PBEsol run on Ba2OS (space group R-3m) finished: ΔHf = -2.3 eV atom⁻¹
LAK run on Ba3Mg3Sb2AsH3 (space group R3) finished: ΔHf = -0.9 eV atom⁻¹
rev-vdW-DF2 run on Y2Ni2Si (space group Immm) (remark: doubtful: it includes the strain energy of another functional's geometry) finished: ΔHf = -0.7 eV atom⁻¹
optB88-vdW run on As4Se3SCl4 (space group Cm) (remark: doubtful: it includes the strain energy of another functional's geometry) finished: ΔHf = -0.5 eV atom⁻¹
RPA@r2SCAN run on YCoNiB2 (space group I-4m2) finished: ΔHf = -0.5 eV atom⁻¹
rVV10 run on SnMgSe2 (space group P6_3mc) finished: ΔHf = -0.8 eV atom⁻¹
MACE-MPA-0 (machine-learned potential) run on La4Hf3ZrGe4 (space group C2/m) finished: ΔHf = -0.6 eV atom⁻¹
PBEsol+SOC run on Rh2CuSi (space group P4/mmm) (remark: doubtful: it includes the strain energy of another functional's geometry) finished: ΔHf = -0.5 eV atom⁻¹
r²SCAN run on CsRb2YI6 (space group R3) finished: ΔHf = -1.8 eV atom⁻¹
MS1 run on InAl5P3Sb3 (space group P3m1) finished: ΔHf = -0.3 eV atom⁻¹
PET-OMat-S (machine-learned potential) run on Sn3C (space group R-3m) finished: ΔHf = 0.5 eV atom⁻¹
OFR2 run on ScZn2Al (space group P4/mmm) finished: ΔHf = -0.3 eV atom⁻¹
RPA@r2SCAN run on L12 trititanium aluminide (space group Pm-3m) finished: ΔHf = -0.2 eV atom⁻¹ [measured: Ti3Al (P63/mmc): formation enthalpy -96 kJ/mol]
LDA run on Cs2SrCdCl6 (space group Fm-3m) finished: ΔHf = -2.1 eV atom⁻¹
PBEsol run on YPd2Al3 (space group P6/mmm) finished: ΔHf = -0.9 eV atom⁻¹
r²SCAN run on AlLa2Y (space group P4mm) finished: ΔHf = -0.2 eV atom⁻¹